Q: What does WC give for Au<sub>9</sub>HgSn<sub>2</sub> [C2, monoclinic] ((001) in-plane biaxial strain of +3%)?
A: The calculated E<sub>gap</sub> is 0.00 eV.

Q: What does MACE-MPA-0 (machine-learned potential) give for Hf<sub>2</sub>SnSiO<sub>8</sub> [Imm2, orthorhombic]?
A: The B<sub>0</sub> is 195 GPa.

Q: What does SCAN give for GeSi<sub>3</sub>C<sub>3</sub>Sn [C2, monoclinic] ((001) in-plane biaxial strain of +4.5%)?
A: The cell volume per atom is 14.7 Å³/atom.

Q: What does r2SCAN give for Ta<sub>3</sub>Co<sub>3</sub>Ge<sub>2</sub>Si [P-6, hexagonal] (remark: doubtful: it includes the strain energy of another functional's geometry)?
A: The ΔE<sub>f</sub> is -0.37 eV per atom.

Q: What does r2SCAN+D3(BJ) give for CuAlCl<sub>2</sub>Br<sub>2</sub> [Cm, monoclinic] (uniaxial strain ∥ [010]: +2%)?
A: The calculated E<sub>gap</sub> is 1.94 eV.
Measurements on unstrained CuAlCl2Br2 (alloy, P-42c) find an optical gap of 4.39 eV (diffuse reflectance onset).

Task: estimate the SevenNet-l3i5 (machine-learned potential) result for CrF3 [R-3c] (+3.6% biaxial strain in the (0001) plane).
Answer: cell volume per atom 13.3 Å³/atom

Task: estimate the LDA result for a two-dimensional (2D) nanosheet of BiSbSe<sub>3</sub> (isotropic in-plane strain of +2.25%).
Answer: calculated minimum direct band gap 0.932 eV

Task: estimate the EAM (force field) result for NiCu<sub>9</sub> [P-6m2, hexagonal].
Answer: cell volume per atom 11.8 Å³/atom

Q: What does GLLB-SC give for ordered Cd<sub>0.5</sub>Zn<sub>0.5</sub>Te [P3m1, trigonal] (+1.5% strain along [11-20], no Poisson relaxation)?
A: The calculated minimum direct band gap is 1.391 eV.

Q: What does PBEsol give for full-Heusler NbFe<sub>2</sub>Al [Fm-3m, cubic]?
A: The lowest q = 0 optical phonon frequency ν<sub>opt</sub> (minus sign if imaginary) is 234.6 cm-1.

Q: What does PBE give for MgBi<sub>2</sub>O<sub>5</sub> [Cmcm, orthorhombic]?
A: The D(E) averaged from about 0.4 eV below to about 0.4 eV above E<sub>F</sub> is 0.306 states/eV per atom.

Q: What does PBEsol give for GeSi<sub>2</sub>N<sub>4</sub> [Pm, monoclinic] (uniaxial strain ∥ [010]: -1.5%)?
A: The cell volume per atom is 11.0 Å³/atom.

Task: estimate the r2SCAN result for HfSnSe4 [Imma] (remark: doubtful: the gap is so narrow that the bands may be crossed or inverted).
Answer: calculated E<sub>gap</sub> 0.02 eV

Task: estimate the PET-OMat-S (machine-learned potential) result for ZnSiN<sub>2</sub> [R3m, rhombohedral].
Answer: ΔE<sub>f</sub> -0.53 eV per atom

Task: estimate the PBEsol result for NbAs [I41md] (remark: doubtful: the k-mesh, or the interpolation on it, may be too coarse; without LO-TO splitting).
Answer: highest optical phonon frequency at Γ 266 cm-1
As measured, it has a highest zone-centre phonon of 268 cm⁻¹ (at room temperature, by Raman spectroscopy, on a single crystal).

Q: What does LAK give for BaPbZr<sub>2</sub>O<sub>6</sub> [Pmm2, orthorhombic] ((001) in-plane biaxial strain of +1%)?
A: The E<sub>strain</sub> is 2.220 meV/atom and the mean in-plane stress σ<sub>∥</sub> (positive = tensile) is 2.559 GPa.

Task: estimate the PBEsol result for MgCuO2 [P-6m2, #187].
Answer: D(E<sub>F</sub>) 0.474 states/eV per atom, avg. Fermi velocity v<sub>F</sub> 2.820 10⁵ m/s, spin polarisation in the vicinity of the Fermi level 20.79 % and largest on-site spin moment 0.230 μB

Task: estimate the PET-MAD-S 1.6 (machine-learned potential) result for Ti<sub>2</sub>V<sub>2</sub>Si<sub>3</sub>Ge [Pmm2, orthorhombic].
Answer: B<sub>0</sub> 130 GPa

Task: estimate the r2SCAN+rVV10 result for ZrTiN<sub>2</sub>I<sub>2</sub> [Pmm2, orthorhombic].
Answer: conduction-band effective mass 0.43 m₀

Task: estimate the MACE-MPA-0 (machine-learned potential) result for TiSnPt2S8 [C2/m] (+2.4% biaxial strain in the (001) plane).
Answer: cell volume per atom 22.0 Å³/atom

Q: What does vdW-DF-C09 give for HfV2O6 [C222] (-3% biaxial strain in the (100) plane)?
A: The D(E) averaged from about 0.2 eV below to about 0.2 eV above E<sub>F</sub> is 0.267 states/eV per atom, the spin polarisation in the vicinity of the Fermi level is 95.50 % and the largest on-site spin moment is 0.915 μB.

Q: What does LDA give for rhombohedral CdSnO<sub>3</sub>?
A: The cell volume per atom is 12.7 Å³/atom.

Task: estimate the vdW-DF-C09 result for ordered Hf<sub>0.5</sub>Ti<sub>0.5</sub>N [Pmmn, orthorhombic].
Answer: D(E) averaged from about 0.2 eV below to about 0.2 eV above E<sub>F</sub> 0.304 states/eV per atom

Task: estimate the PBEsol result for ordered Hf<sub>0.5</sub>Zr<sub>0.5</sub>Se<sub>2</sub> [P-4m2, tetragonal] (remark: without LO-TO splitting).
Answer: highest optical phonon frequency at Γ 231 cm-1